Calculated properties

formula	space group	case	experiment	functional	remark	result
O3-lithium cobalt dioxide	-	-	formation enthalpy -679.6 kJ/mol, or -1.761 eV/atom (powder, 300 K)	r²SCAN	-	formation enthalpy -1.80 eV/atom
SnCdSe2	P4/mmm	+2.4% uniaxial strain along [001]	-	r²SCAN	-	V/N 25.4 A^3/atom
lanthanum monoxide (LaO)	Fm-3m	-	-	PET-OMat-S (machine-learned potential)	-	bulk modulus K 120 GPa
CuAl2	P-3m1	uniaxial strain ∥ [1-100]: +1.5%, transverse dimensions constant	-	revPBE	without LO-TO splitting	highest Γ-point phonon frequency 337 cm⁻¹
InCoNaF6	P321	-	-	r²SCAN	-	calculated gap between occupied and unoccupied bands at the sampled k-points (may overestimate the band gap, reported as 0 below 0.1 eV) 2.03 eV
CdZnS2	P-4m2	on the lattice of CdZnSe2	-	PBE	-	calculated Eg^dir 0.933 eV
YP	Fm-3m	-	-	revTPSS	-	mean density of states in a window of roughly ±0.2 eV centred on EF 0.109 states/eV per atom
zinc-blende CdTe	F-43m	+1.6% uniaxial strain along [001]	-	r²SCAN	-	minimum optical phonon frequency ω_min at the Γ point (imaginary modes negative) 134.7 cm⁻¹
TiPtSTe3	-	sheet, +1.5% biaxial strain in its plane	-	r2SCAN+rVV10	doubtful	mean density of states in a window of roughly ±0.2 eV centred on EF 0.148 states/eV per atom
gallium monophosphide (GaP)	R-3m	(11-20) plane strained biaxially by +1%	unstrained GaP (F-43m): volume 20.24 Å³/atom (diffraction)	PBE+D4	-	V/N 20.5 A^3/atom
rutile hafnium(IV) oxide	P42/mnm	uniaxially strained by -2% along [100]	unstrained HfO2 (P21/c): volume 11.53 Å³/atom (diffraction)	CHGNet 0.3.0 (machine-learned potential)	-	V/N 12.7 A^3/atom
GaInTe2	P-6m2	-	-	r2SCAN+rVV10	-	calculated band gap 0.59 eV
Sr3MgO4	P4/mmm	on the lattice of Ca3MgO4	-	r²SCAN	-	calculated Eg^dir 3.171 eV
AlGaP2	F-43m	-	-	MACE-MPA-0 (machine-learned potential)	-	V/N 20.8 A^3/atom
Cu2Ni2N	P4/mmm	-	-	r²SCAN	-	formation enthalpy 0.21 eV/atom
L10 IrV	-	-	-	r²SCAN	without LO-TO splitting	highest Γ-point phonon frequency 244 cm⁻¹
NaCuTaNbO6	R3	-	-	PBE0	-	calculated band gap 2.77 eV
GeSiO4	I41md	-	-	PBEsol+U	-	calculated band gap 2.35 eV
Ga7InSe7S	P3m1	-	-	SevenNet-0+D3(BJ) (machine-learned potential)	-	V/N 25.0 A^3/atom
Ti2CSi	R-3m	+1.5% biaxial strain in the (10-10) plane	-	PBE	-	mean density of states in a window of roughly ±0.2 eV centred on EF 0.522 states/eV per atom; mean Fermi speed 3.746 10⁵ m/s; strain energy 5.747 meV per atom; mean in-plane normal stress in the tension-positive convention 4.618 GPa
GaZnYO4	R3m	(10-10) plane strained biaxially by -0.8%	-	PBE	-	electron band mass 0.34 m0
Pt2Co21B6	Fm-3m	-	-	MACE-MPA-0 (machine-learned potential)	-	minimum optical phonon frequency ω_min at the Γ point (imaginary modes negative) 65.90 cm⁻¹
Ge3Si	P-4m2	-	-	PBE	-	GH 50.87 GPa; Young's modulus (Voigt–Reuss–Hill average) 121.5 GPa; elastic stiffness c11 140.7 GPa; elastic stiffness c12 17.32 GPa; elastic stiffness c13 40.83 GPa
rocksalt zirconium(III) nitride	Fm-3m	-	-	revPBE	without LO-TO splitting	highest Γ-point phonon frequency 466 cm⁻¹